Simulation summary

r2SCAN predicts that CdHgBeS₃ in Imm2 has a volume of 21.4 Å³/atom. rev-vdW-DF2 predicts that AlTe (aluminum monotelluride) in F4̄3m has a volume of 34.8 Å³/atom. MACE-MPA-0 (machine-learned potential) predicts that GeTe₂ (germanium ditelluride) in Pbcn has a highest zone-centre vibration of the computed cell of 136.8 cm⁻¹. HSE06 predicts that AlBaF₆ in Fm3̄m has a density of states within about 0.2 eV of the Fermi level of 1.768 states/eV per atom. In the lab, unstrained ZnS (10-layer polytype, P63mc) shows a volume of 19.76 Å³/atom (diffraction). PBEsol gives 10H-zinc(II) sulfide in P6₃mc (biaxially strained by -2.4% in the (0001) plane) a volume of 18.6 Å³/atom. PET-OMat-S (machine-learned potential) gives ordered GeS₀.₄Te₀.₆ in Cm a formation energy of -0.13 eV/atom. PBEsol gives Ba4CuAu3 in P-6m2 a formation energy of -0.46 eV/atom. GFN1-xTB (tight binding) predicts that anti-CdI2-type dititanium oxide (-1% strain applied along the [11̄00] axis) has a lowest optical phonon at the zone centre (negative if imaginary) of 154.6 cm⁻¹. LDA predicts that ordered RbMg₀.₅Cd₀.₅As in P4̄m2 has a bulk modulus of 28 GPa. HSE06 gives Mo₄RuNb₃ in P4/mmm a bulk modulus of 250 GPa. r2SCAN gives AlZnSbTe in R3m a formation energy of -0.41 eV/atom. PBEsol predicts that TiW2Mo2C5 in P3m1 has a volume of 10.3 Å³/atom. PBEsol predicts that SnPtBaSi₂ in I4mm has a theoretical band gap of 0.00 eV. r2SCAN gives HfSi₂GeO₈ in Cmmm a bulk modulus of 272 GPa. Experimentally, unstrained CdS (P63mc) has an electron mobility of 0.034 m²/(V s) (300 K, intrinsic). PBEsol on HSE06 bands+SOC predicts that rock-salt cadmium(II) sulfide in Fm3̄m (+0.5% strain applied along the [110] axis) (remark: doubtful: the k-mesh, or the interpolation on it, may be too coarse) has an electron mobility at 300 K (mean over directions) of 194.6 cm²/(V s), an electron mobility at 300 K (along the stress) of 201.9 cm²/(V s) and an electron mobility at 300 K (across the stress, on average) of 191.0 cm²/(V s). r2SCAN predicts that ordered LiSn₀.₅Ge₀.₅SeS in Fmm2 has a lowest optical phonon at the zone centre (negative if imaginary) of 51.32 cm⁻¹. GAM predicts that PbLiBr₃ in P2₁/m (remark: doubtful) has an electron effective mass of 0.59 m_e. WC predicts that TiNbSi₄ in Amm2 has a density of states within about 0.2 eV of the Fermi level of 0.440 states/eV per atom. optB86b-vdW predicts that MoPt2-type Pt₂V has a density of states within about 0.2 eV of the Fermi level of 0.702 states/eV per atom and a mean Fermi velocity of 4.559 10⁵ m/s. HSE06 predicts that In2Ga5P3As4 in R3m has a theoretical smallest direct gap of 1.379 eV. rVV10 predicts that ordered Nb₀.₂₅Ta₀.₇₅ in Immm (under 8 GPa pressure) has a density of states within about 0.2 eV of the Fermi level of 1.367 states/eV per atom and a mean Fermi velocity of 4.453 10⁵ m/s. PBEsol gives AuCu in P-6m2 an elastic Debye temperature of 222.0 K. DD-r2SCANH predicts that BCl3 in P63/m (at 1 GPa) has a theoretical band gap of 8.29 eV. SCAN+rVV10 gives InBNP in R3m (under 15 GPa pressure) a volume of 12.6 Å³/atom.